First-principles data

Within PET-OMat-S+D3(BJ) (machine-learned potential), tetragonal CuZnCdScS₄ (I4̄) is found to have a volume of 21.2 Å³ per atom. anatase-type SnO2 (I41/amd) was studied in rigid-ion Morse (force field), where its volume equals 13.2 Å³ per atom. In experiments on SnO2 (P42/mnm), the volume is 11.92 Å³/atom (diffraction). Within MACE-MPA-0 (machine-learned potential), diaspore (HAlO2) (Pnma) is found to have a volume of 7.6 Å³ per atom. Experimentally, it has a volume of 7.37 Å³/atom (diffraction). Within PBEsol, orthorhombic NaLiMg₂F₆ (Amm2) is found to have a volume of 10.5 Å³ per atom. Within PBEsol, cinnabar-type mercury telluride is found to have a volume of 30.0 Å³ per atom. In experiments on HgTe (F-43m), the volume is 33.70 Å³/atom (diffraction). monoclinic Ga₂AlBAs₄ (Pm) was studied in PBE, where its volume equals 21.1 Å³ per atom. cubic Zn₄S₃O (P4̄3m) was studied in MACE-MPA-0 (machine-learned potential), where its volume equals 17.9 Å³ per atom. triclinic Ga₄Te₃SSe₂ (P1) was studied in MACE-MPA-0 (machine-learned potential), where its volume equals 29.4 Å³ per atom.